DFT results

At the N12 level, Ag5Zn3 (space group P2/m) shows a volume per atom of 16 Å^3/atom.
According to GGA-PBEsol, Tl2NaSbO4 (space group I-4) has a volume per atom of 20 Å^3/atom.
At the MACE-MPA-0 (machine-learned potential) level, Ti2CrMo (space group P4/mmm) shows a volume per atom of 15 Å^3/atom.
At the r²SCAN level, Sc5Ag4Cd (space group P4/mmm) shows a volume per atom of 20 Å^3/atom.
According to r²SCAN, AgAlGeS4 (space group C2) has a volume per atom of 23 Å^3/atom.
At the HSE level, Ca2ZrPdO6 (space group Fm-3m) shows a volume per atom of 12 Å^3/atom.
At the GGA-PBEsol level, Sr2Cu3O5 (space group Cmmm) shows a volume per atom of 13 Å^3/atom.
According to PET-OMat-S (machine-learned potential), AlBN2 (space group P3m1) ((0001) plane strained biaxially by +0.75%) has a volume per atom of 8 Å^3/atom.
At the GGA-PBEsol level, Pt3Si (space group Pm-3m) shows a volume per atom of 14 Å^3/atom.
At the GGA-PBEsol level, KLaZrSnO6 (space group I-4) ((110) plane strained biaxially by +1%) shows a volume per atom of 14 Å^3/atom.
According to HSE03+SOC, Au2InSn4 (space group R-3m) has a volume per atom of 26 Å^3/atom.
According to SevenNet-0 (machine-learned potential), La6HfSc2 (space group C2/m) has a volume per atom of 32 Å^3/atom.
According to r²SCAN, BaCdSn2O6 (space group R32) has a volume per atom of 13 Å^3/atom.
According to rev-vdW-DF2, GaBrI2 (space group P-1) (at a pressure of 4 GPa) has a volume per atom of 31 Å^3/atom.
According to GGA-PBEsol, WTi2Mo2C5 (space group R3m) (-1.2% biaxial strain in the (0001) plane) has a volume per atom of 10 Å^3/atom.
At the GGA-PBEsol level, SmIr3B (space group Pm-3m) shows a volume per atom of 15 Å^3/atom.
According to r²SCAN, Mg2InSbO6 (space group R3) has a volume per atom of 11 Å^3/atom.
At the rev-vdW-DF2 level, ordered HfS1.5Te0.5 (space group C2/m) (+1% [010] uniaxial strain) shows a volume per atom of 24 Å^3/atom.
According to MACE-MPA-0 (machine-learned potential), LaAlHfO5 (space group C2/c) has a volume per atom of 13 Å^3/atom.
According to PET-OMat-S+D3(BJ) (machine-learned potential), Al4SiO8 (space group C2/m) ((001) plane strained biaxially by -3.6%) has a volume per atom of 9 Å^3/atom.
According to GGA-PBEsol, β-GaN (-0.8% [110] uniaxial strain) has a volume per atom of 11 Å^3/atom. In the lab, unstrained GaN (P63mc) shows a volume of 11.52 Å³/atom (diffraction).
According to HSE, NaV2S2O (space group P4/mmm) has a volume per atom of 17 Å^3/atom.
According to HSE, TaVGe (space group Imma) (-0.8% uniaxial strain along [100]) has a volume per atom of 15 Å^3/atom.
According to HSE, InAl5PAs5 (space group Pmm2) has a volume per atom of 23 Å^3/atom.
According to PET-OMat-S (machine-learned potential), Mg2C (space group Fm-3m) (-2% [111] uniaxial strain) has a volume per atom of 13 Å^3/atom.
According to r²SCAN, TaNb2Ni2Al7 (space group Cm) (at a pressure of 4 GPa) has a volume per atom of 15 Å^3/atom.
At the SCAN level, MgSiO3 post-perovskite shows a volume per atom of 8 Å^3/atom. In experiments on MgSiO3 (Pbca), the volume is 10.39 Å³/atom (diffraction).
According to r2SCAN+D3(BJ), SnSc6Te10 (space group R-3m) has a volume per atom of 30 Å^3/atom.
At the PET-OMat-S (machine-learned potential) level, MnB4 (space group Immm) shows a volume per atom of 7 Å^3/atom. In experiments on MnB4 (C2/m), the volume is 7.33 Å³/atom (diffraction).
At the LDA level, Mn2CoZnC (space group P4/mmm) (remark: doubtful) shows a volume per atom of 10 Å^3/atom.
At the PET-OMat-S (machine-learned potential) level, Pt2Pd3Si4 (space group P3m1) (at 2.5 GPa) shows a volume per atom of 16 Å^3/atom.
According to PET-OMAD-S (machine-learned potential), AgCuHgGeTe4 (space group I-4) has a volume per atom of 30 Å^3/atom.